Simulation summary

r2SCAN gives AlLi5SnZn [R3m] a mean atomic volume of 16.2 Å^3/atom.
r²SCAN+rVV10 gives Ca3In2N3 [I4/mmm] a mean atomic volume of 17.4 Å^3/atom.
r²SCAN+rVV10 gives H3LiNa2S3 [Cm] a mean atomic volume of 16.5 Å^3/atom.
r²SCAN+rVV10 predicts that InSe2Tl [R3m] has a mean atomic volume of 26.6 Å^3/atom. As measured, InSe2Tl (I4/mcm) has a volume of 27.90 Å³/atom (diffraction).
LDA predicts that AlGaLa [P-6m2] has a mean atomic volume of 23.1 Å^3/atom.
r2SCAN gives vacancy-ordered double perovskite Br6Rb2Ti a mean atomic volume of 32.7 Å^3/atom.
r²SCAN+rVV10 gives NiAs-type AsCo a mean atomic volume of 13.3 Å^3/atom. Experiment gives AsCo (Cmcm) a volume of 13.43 Å³/atom (diffraction).
rev-vdW-DF2 gives BaCaH2I2 [P4mm] a mean atomic volume of 26.0 Å^3/atom.
r2SCAN predicts that GaIrTi [F-43m] has a mean atomic volume of 17.6 Å^3/atom.
r2SCAN gives Al6B19O30N5 [R3m] a mean atomic volume of 7.7 Å^3/atom.
r²SCAN+rVV10 gives Br2OSn2 [C2/m] a mean atomic volume of 29.4 Å^3/atom.
r2SCAN gives BiO6Ra2Sm [Fm-3m] a mean atomic volume of 16.9 Å^3/atom.
r²SCAN+rVV10 gives Cs2O3Sn2 [Pmmn] a mean atomic volume of 25.4 Å^3/atom. Experimentally, Cs2O3Sn2 (Pnma) has a volume of 26.63 Å³/atom (diffraction).
r²SCAN+rVV10 predicts that AsCsO2 [C2/c] has a mean atomic volume of 21.2 Å^3/atom.
r2SCAN predicts that BaCu2Te2 [I4/mmm] has a mean atomic volume of 25.9 Å^3/atom.
optB86b-vdW gives chalcopyrite AlAs2Ga a mean atomic volume of 23.1 Å^3/atom.